Calculated properties

K5AgO2Se in P4/mmm, no. 123, uniaxial [001] strain of -1% | PET-OMat-S+D3(BJ) (machine-learned potential) | strain energy per atom 0.524 meV atom⁻¹ | uniaxial stress (tension positive) -0.592 GPa
MgSnHfO4 in Imma, no. 74 | r2SCAN | formation energy from the elements -2.73 eV/atom
CrRhNi2 in F222, no. 22, (001) plane strained biaxially by +1.2% | MACE-MPA-0 (machine-learned potential) | cell volume per atom 12.2 Å^3/atom
Au7Cu2 in P-31m, no. 162 | r2SCAN | DOS within ~0.2 eV of E_F 0.257 states/eV per atom
NbS in Fm-3m | PBEsol | cell volume per atom 15.5 Å^3/atom [measured: NbS (P-6m2): volume = 15.55 Å³/atom (diffraction)]
BaScSiF in P4/nmm, no. 129 | revM11 | theoretical bandgap 5.64 eV
dicobalt silicide (Co2Si) in P6_3/mmc, no. 194 | PBEsol | cell volume per atom 10.3 Å^3/atom [measured: Co2Si (Pnma): volume = 10.89 Å³/atom (diffraction)]
Co3Pd2Ge3 in P3m1, no. 156 | PBEsol | theoretical density 9.552 g/cm^3 | mean nearest-neighbor separation 2.434 angstrom | lattice parameter a 2.845 angstrom | length of lattice vector c 15.07 angstrom | average nearest-neighbor distance at the 12-coordinate Ge site 2.656 angstrom